Calculated properties

formula; symmetry; system; method; remark; result; lab value
Nb2NiRu; P4/mmm; SL with (m, n) = (1, 1); SevenNet-l3i5 (machine-learned potential); -; bulk modulus B0 209 GPa; -
CuCo2Sn; P4/mmm; -; PBEsol; -; "elastic stiffness c13 158.9 GPa; elastic stiffness c33 212.6 GPa; elastic stiffness c44 116.4 GPa; largest normal-mode wavenumber at the simulation cell's Brillouin-zone center 264.7 cm^-1; largest local magnetic moment (spin contribution) 0.623 Bohr magnetons; νH 0.315"; -
NaAgCdSeS; P3m1; SL with (m, n) = (2, 2); PBEsol; -; volume per atom 22.3 Å3/atom; -
AlSe; I4/mmm; -; rSCAN; doubtful: it includes the strain energy of another functional's geometry; E_f -0.64 eV atom⁻¹; -
HgGeSb2; I-42d; -; r2SCAN; -; volume per atom 31.5 Å3/atom; -
SnZnS2; -; sheet, 2L, θ = 0°, S-over-hollow registry; LDA; -; electronic DOS in a window of about ±0.2 eV centered on the Fermi energy 0.270 states/eV per atom; -
Ta5V5Cu2; Pmma; 2 + 2 superlattice; HSE06; -; volume per atom 15.2 Å3/atom; -
YLuH2ClI3; P3m1; SL with (m, n) = (2, 2); HSE06+D3; -; volume per atom 24.9 Å3/atom; -
1T-PdSe2; P-3m1; -; HSE06+D3(BJ); -; calculated band gap 0.00 eV; PdSe2 (layered pentagonal, Pbca): band gap 0.49 eV (300 K, photoconductor spectral response)
MoNi3Cu4; P-4m2; -; PBEsol; -; calculated band gap 0.00 eV; -
PdPtSi; P63mc; -; OFR2; doubtful: it includes the strain energy of another functional's geometry; E_f -0.67 eV atom⁻¹; -
Hf4S2Se5Te; P3m1; -; r²SCAN+D3(BJ); -; volume per atom 25.0 Å3/atom; -
Zr2PtCo3Ge4; P-4m2; -; r2SCAN; -; electronic DOS in a window of about ±0.4 eV centered on the Fermi energy 0.507 states/eV per atom; -
antiperovskite Ca3SnO; Pm-3m; -; HSE06; doubtful; calculated band gap 0.45 eV; -
NbRu2Al; P4/mmm; -; revTPSS; -; volume per atom 14.5 Å3/atom; NbRu2Al (Fm-3m): volume 14.43 Å³/atom (diffraction)
In4AlBP2Bi4; C222; SL with (m, n) = (1, 1); PET-OMAD-S (machine-learned potential); -; bulk modulus B0 49 GPa; -